Calculated properties

* NiO in Fm-3m: r²SCAN enthalpy of formation -1.2 eV/atom; vs lab value: formation enthalpy -240.6 kJ/mol (298 K, composition NiO1.005)
* ZnIn2SnO6 in Ibca: r2SCAN+rVV10 enthalpy of formation -1.8 eV/atom
* CaGeBi2 in #122: r2SCAN+rVV10 enthalpy of formation -0.2 eV/atom
* Y6CrGe in #6: r²SCAN enthalpy of formation -0.1 eV/atom
* L12 Pt3Sn: r²SCAN enthalpy of formation -0.4 eV/atom; vs lab value: formation enthalpy -200 kJ/mol (give or take 0.022, at 298 K, by direct calorimetry)
* Co4Sn5 in #69: r²SCAN enthalpy of formation 0.1 eV/atom
* CoAlB3O7(OH) in #42: r²SCAN enthalpy of formation -2.3 eV/atom
* BaV3NS4 in Pmmn: r²SCAN enthalpy of formation -1.5 eV/atom
* VSbO4Se in #4: r2SCAN+U+rVV10 enthalpy of formation -1.8 eV/atom
* YRh(BO3)2 in P-3: r²SCAN enthalpy of formation -2.4 eV/atom
* Ca2CuSe3 in #129: r²SCAN enthalpy of formation -1.5 eV/atom
* GeMoO5 in #2, spin-unpolarized: r2SCAN+rVV10 enthalpy of formation -2.0 eV/atom
* Li2Cd4BeSe6 in #82: HSEsol enthalpy of formation -0.8 eV/atom
* Chevrel-phase YMo6Se8: r²SCAN enthalpy of formation -0.8 eV/atom
* Ti2Se5 in #11: r2SCAN+rVV10 enthalpy of formation -1.1 eV/atom
* In2N in #164: r²SCAN enthalpy of formation 0.2 eV/atom
* CoNiGe in #194: r²SCAN enthalpy of formation -0.1 eV/atom
* tellurium(II) oxide in #1: r2SCAN+rVV10 enthalpy of formation -0.8 eV/atom
* TaGa2Ge2 in Pmma: r²SCAN enthalpy of formation -0.1 eV/atom
* Na3AlRu2Si2O12 in I41/acd: r²SCAN enthalpy of formation -2.1 eV/atom
* CuTiSbS4 in I-42d: r2SCAN+rVV10 enthalpy of formation -0.8 eV/atom
* Hf5C4O in #12: r²SCAN enthalpy of formation -1.5 eV/atom
* NiHfTe4 in #194: r2SCAN+rVV10 enthalpy of formation -0.5 eV/atom
* K2CuBi in #63: r²SCAN enthalpy of formation -0.3 eV/atom
* FeGaAl in I4mm: r²SCAN enthalpy of formation -0.1 eV/atom
* BiScTe3 in P21/m: r2SCAN+rVV10 enthalpy of formation -0.8 eV/atom
* CrNb21O17 in #123: r²SCAN enthalpy of formation -1.9 eV/atom
* TiCrB4 in #71: r²SCAN enthalpy of formation -0.7 eV/atom
* Nb2VS4 in #51: r2SCAN+rVV10 enthalpy of formation -1.4 eV/atom
* SrFe4V2O12 in #148: r2SCAN+U enthalpy of formation -2.1 eV/atom
* KBaNbMoO6 in #98: r²SCAN enthalpy of formation -2.7 eV/atom
* AlCrO4F in #15: r2SCAN+rVV10 enthalpy of formation -2.5 eV/atom